{"formula": "cobalt monogermanide (CoGe)", "sg": "P63/mmc, no. 194", "xc": "PBEsol", "average volume per atom [Å3/atom]": 13}
{"formula": "Zn2Hg2S3Te", "sg": "R3m, no. 160", "case": "+1% biaxial strain in the (11-20) plane", "xc": "r2SCAN", "average volume per atom [Å3/atom]": 25}
{"formula": "W5Mo5Nb2", "sg": "P2/c, no. 13", "case": "+0.5% biaxial strain in the (001) plane", "xc": "PBEsol", "average volume per atom [Å3/atom]": 16}
{"formula": "Cd4Te3S", "sg": "Amm2, no. 38", "xc": "MACE-MPA-0 (machine-learned potential)", "average volume per atom [Å3/atom]": 36}
{"formula": "rutile stannic oxide", "case": "-3% biaxial strain in the (100) plane", "xc": "WC", "average volume per atom [Å3/atom]": 12, "lab value": "unstrained SnO2 (P42/mnm): volume = 11.92 Å³/atom (diffraction)"}
{"formula": "CrMo2W2N5", "sg": "P3m1, no. 156", "xc": "GAM", "average volume per atom [Å3/atom]": 10}
{"formula": "ZnMg4SeTe4", "sg": "I-4m2, no. 119", "xc": "AM05", "average volume per atom [Å3/atom]": 31}
{"formula": "CuZnGa2In2O8", "sg": "Pm, no. 6", "case": "-1% uniaxial strain along [010]", "xc": "r2SCAN", "average volume per atom [Å3/atom]": 12}
{"formula": "In2Pt5Sc", "sg": "I4/mmm, no. 139", "case": "+1.5% biaxial strain in the (001) plane", "xc": "r2SCAN", "average volume per atom [Å3/atom]": 17}
{"formula": "WAs2", "sg": "Cmc21", "xc": "PET-MAD-S 1.6 (machine-learned potential)", "average volume per atom [Å3/atom]": 17}
{"formula": "Pt2PdSe6", "sg": "P-31m", "xc": "rVV10", "average volume per atom [Å3/atom]": 22}
{"formula": "K5RbAs2", "sg": "P3m1, no. 156", "xc": "r2SCAN0", "average volume per atom [Å3/atom]": 38}
{"formula": "cuprous cyanide (CuCN)", "sg": "P6mm, no. 183", "case": "+2.4% biaxial strain in the (11-20) plane", "xc": "BLYP", "remark": "doubtful: it relaxed to a cell whose proportions differ from the given one's by over 8%", "average volume per atom [Å3/atom]": 20}
{"formula": "hcp krypton", "case": "at 1.5 GPa", "xc": "BEEF-vdW", "average volume per atom [Å3/atom]": 42}
{"formula": "Pd12Mn3V", "sg": "P4/mmm, no. 123", "xc": "PBEsol", "average volume per atom [Å3/atom]": 14}
{"formula": "Ni7V", "sg": "Fm-3m, no. 225", "case": "+3% biaxial strain in the (001) plane", "xc": "PBEsol", "average volume per atom [Å3/atom]": 11}